Calculated properties

formula & symmetry & measured & method & mean atomic volume [Å³/atom] \\
\hline
tetragonal CuCr₂As₂ & P4/nmm & - & r2SCAN+rVV10 & 15.5 \\
orthorhombic Sn₂NiO₅ & Cmcm & - & r2SCAN+U+rVV10 & 12.8 \\
monoclinic Cu₄BaO₅ & C2/m & - & r²SCAN & 13.4 \\
trigonal MgB₃N₃Se & P3̄ & - & r²SCAN & 14.3 \\
Ta2RuAu & Pmma & - & r²SCAN & 16.6 \\
trigonal In₂S₃ & P3̄1m & In2S3 (R-3c): volume 21.83 Å³/atom (diffraction) & r2SCAN+rVV10 & 25.0 \\
hexagonal Bi₃Ca₅ & P6₃/mcm & - & r2SCAN+rVV10 & 32.0 \\
tetragonal Be₂PtFe & I4/mmm & - & r²SCAN & 10.7 \\
MnP-type CoP & - & volume 11.66 Å³/atom (diffraction) & GGA-PBEsol & 11.1 \\
hexagonal Ni₄Cu₂Se₅ & P6₃/mmc & - & r2SCAN+rVV10 & 15.9 \\
Ba6Ni3Sc2IrO18 & R-3m & - & r2SCAN+U & 13.2 \\
cubic Pb₅O₄ & F4̄3m & - & r2SCAN+rVV10 & 27.5 \\
orthorhombic NbNi₂Si & Pmn2₁ & - & r²SCAN & 12.7 \\
rhombohedral InAuZn₂O₄ & R3m & - & r²SCAN & 13.2 \\
K2CuCl4 & P42/mnm & - & r2SCAN+U & 29.5 \\
Fe2O3 & C2/m & Fe2O3 (R-3c): volume 10.06 Å³/atom (diffraction) & HSE & 10.8 \\
orthorhombic BiGeSe₄ & Pbcn & - & r2SCAN+rVV10 & 27.7 \\
RbVF3 & P63cm & RbVF3 (Pm-3m): volume 14.63 Å³/atom (diffraction) & r2SCAN+U & 16.9 \\
rhombohedral GaC₃ & R3̄m & - & r²SCAN & 9.1 \\
orthorhombic GaMgLaTe₄ & I222 & - & r2SCAN+rVV10 & 31.6 \\
trigonal BiIn₂V₉ & P3̄c1 & - & r²SCAN & 16.3 \\
orthorhombic Y₂Si & Pnma & - & r²SCAN & 25.5 \\
rhombohedral Co₃Mg₃Sc₂ & R3̄m & - & r²SCAN & 17.5 \\
orthorhombic Cd₃Pr₂Sb₄ & Cmcm & - & r2SCAN+rVV10 & 26.6 \\